According to r²SCAN, tetragonal BaNiZn2Ga (P4/mmm, #123) has a site-projected magnetic moment of Ba of 0.08 μ_B and a site-projected magnetic moment of Ni of 0.12 μ_B.
According to r²SCAN, tetragonal LaCeZn2As2O2 (P4mm, #99) has a site-projected magnetic moment of Ce of 0.88 μ_B.
According to r²SCAN, rhombohedral Y2Mn2Co15 (R-3m, #166) has a site-projected magnetic moment of Y of -0.25 μ_B and a site-projected magnetic moment of Mn of 3.48 μ_B.
At the r²SCAN level, tetragonal ZrTiCoPd (P4mm, #99) shows a site-projected magnetic moment of Ti of -0.28 μ_B, a site-projected magnetic moment of Co of 1.33 μ_B and a site-projected magnetic moment of Pd of -0.05 μ_B.
According to r2SCAN+rVV10, trigonal NaCaPuCl6 (P-31c, #163) has a site-projected magnetic moment of Pu of 4.71 μ_B.
At the r2SCAN+U level, tetragonal spinel MnV2O4 (I41/a, #88) shows a site-projected magnetic moment of Mn of 4.02 μ_B and a site-projected magnetic moment of V of -1.51 μ_B. In experiments on MnV2O4 (I41/a), the ordered moment is 0.95 μB (tetragonal distorted spinel, single crystal, for V, single-crystal neutron diffraction). In experiments on MnV2O4 (Fd-3m), the ordered moment is 4.2 μB (for Mn, roughly, at 5 K, by neutron diffraction, on a powder).
At the r²SCAN level, monoclinic CmTiO4 (P2/c, #13) shows a μCm of 5.89 μ_B and a site-projected magnetic moment of Ti of 0.05 μ_B.
At the r²SCAN level, monoclinic Ca3Pu2ZrN6 (C2/m, #12) shows a site-projected magnetic moment of Pu of 3.68 μ_B and a site-projected magnetic moment of Zr of 0.04 μ_B.
According to r²SCAN, rhombohedral Ba3Pt2O9 (R-3c, #167) has a site-projected magnetic moment of Pt of 0.46 μ_B.
At the r2SCAN+rVV10 level, monoclinic Ag2TcF8 (C2/m, #12) shows a site-projected magnetic moment of Ag of -0.38 μ_B and a site-projected magnetic moment of Tc of 1.24 μ_B.
According to r²SCAN, cubic Laves phase LuCo2 has a site-projected magnetic moment of Lu of -0.27 μ_B and a site-projected magnetic moment of Co of 1.50 μ_B.
According to r²SCAN, tetragonal Mn3Pd4Ge (I4/mmm, #139) has a site-projected magnetic moment of Ge of -0.05 μ_B.